Ba2YFe3O8 (P4/mmm): calculated and measured properties

Lattice constant a. Calculations give 3.95 Å with PBE+U and 3.911 Å with r2SCAN. Measurements give 3.917 Å (295 K, neutron powder diffraction).

Lattice constant c. Calculations give 11.92 Å with r2SCAN and 11.98 Å with PBE+U. Experiment gives 11.825 Å (295 K, neutron powder diffraction).

Néel temperature. Calculations give 715 K with r2SCAN. In the lab it is 650 K (approximate, typical of the series).